First-principles data

Within HSEsol, ScV3Ru4 (space group P4/mmm) is found to have a volume of 13.4 Å³ per atom.

Within MACE-MPA-0 (machine-learned potential), O6Si2Sn (space group #46) is found to have a volume of 16.0 Å³ per atom.

Within HSEsol, the cobalt gallium germanide Co2GaGe (space group #225) is found to have a volume of 11.5 Å³ per atom.

GeMg2N4Si (space group #82) was studied in r2SCAN, where its volume equals 11.1 Å³ per atom.

Cr3Si-type GeV3 was studied in PBEsol, where its volume equals 13.0 Å³ per atom. Measurements on GeV3 (Pm-3n) find a volume of 13.48 Å³/atom (diffraction).

Within r2SCAN, LaPd4Zn2 (space group I4/mmm) is found to have a volume of 17.1 Å³ per atom.

Within r2SCAN+rVV10, the nickel tin antimonide NiSnSb (space group #31) is found to have a volume of 20.5 Å³ per atom.

ScGa2AlN4 (space group P-42m) (-0.8% biaxial strain in the (100) plane) was studied in PET-OMat-S (machine-learned potential), where its volume equals 12.1 Å³ per atom.

Within HSE06, K2BaSnI6 (space group R3) (-0.8% uniaxial strain along [11-20]) is found to have a volume of 49.6 Å³ per atom.

the rubidium scandium silver chloride Rb2ScAgCl6 (space group #225) was studied in CHGNet 0.3.0 (machine-learned potential), where its volume equals 28.9 Å³ per atom.

Within r2SCAN+D3(BJ), F4Si (space group #217) (under 4 GPa pressure) is found to have a volume of 12.3 Å³ per atom. Experiment gives F4Si (I-43m) at ambient pressure a volume of 15.83 Å³/atom (diffraction).

intermetallic Pt4PdAu (space group #10) was studied in EAM (force field), where its volume equals 15.3 Å³ per atom.

Within PET-OMAD-S (machine-learned potential), the magnesium tin oxide Mg3SnO (space group #221) is found to have a volume of 16.3 Å³ per atom.

Within HSE06, AsHgLaO (space group #129) is found to have a volume of 20.8 Å³ per atom.

Within r2SCAN, LaPdSn (space group P-62m) is found to have a volume of 24.0 Å³ per atom.

ferruccite (BF4Na) (space group #63) (under 4.5 GPa pressure) was studied in PBEsol, where its volume equals 10.7 Å³ per atom. In experiments on BF4Na (Cmcm) at ambient pressure, the volume is 12.11 Å³/atom (diffraction).

AsGa3Se3Te3 (space group #160) was studied in LDA, where its volume equals 23.5 Å³ per atom.

Within vdW-DF3-opt2, intermetallic Y2CuAgSn (space group #38) (under 6 GPa pressure) is found to have a volume of 20.5 Å³ per atom.

Within MS-B86bl, the sodium strontium actinium selenide NaSr2AcSe4 (space group #10) is found to have a volume of 31.4 Å³ per atom.

Within MACE-MPA-0 (machine-learned potential), the hafnium vanadium niobium nitride Hf2VNbN4 (space group #156) is found to have a volume of 10.8 Å³ per atom.

the tungsten selenide WSe3 (space group #204) was studied in HISS, where its volume equals 21.9 Å³ per atom.

intermetallic LaYCo (space group #71) (under 2 GPa pressure) was studied in HSE06, where its volume equals 25.0 Å³ per atom.

the tantalum molybdenum carbide Ta3MoC4 (space group #47) was studied in SOGGA, where its volume equals 10.7 Å³ per atom.

Within r2SCAN+D3(BJ), Al2NP (space group R3m) is found to have a volume of 14.8 Å³ per atom.

Within GFN1-xTB (tight binding), Ti3RuCN3 (space group P4mm) is found to have a volume of 9.1 Å³ per atom.

the lanthanum cobalt nickel arsenide LaCoNiAs2 (space group #119) (uniaxially strained by -3% along [001]) was studied in HSE06 (remark: doubtful), where its volume equals 17.6 Å³ per atom.

intermetallic Li3Tl (space group #225) was studied in r2SCAN, where its volume equals 18.3 Å³ per atom. In experiments on it, the volume is 18.55 Å³/atom (diffraction).

the gold rhodium selenide AuRhSe2 (space group #166) was studied in PBEsol, where its volume equals 21.5 Å³ per atom.

the mercury zinc telluride Hg3ZnTe4 (space group #160) was studied in Stillinger-Weber (force field), where its volume equals 32.2 Å³ per atom.

TaNbGe (space group Fmmm) (-2% uniaxial strain along [001]) was studied in r2SCAN, where its volume equals 16.7 Å³ per atom.

intermetallic ZrIrCuIn (space group #216) was studied in r2SCAN, where its volume equals 16.9 Å³ per atom.

the yttrium zirconium nitride Y2ZrN3 (space group #164) (under 8 GPa pressure) was studied in PBEsol, where its volume equals 12.8 Å³ per atom.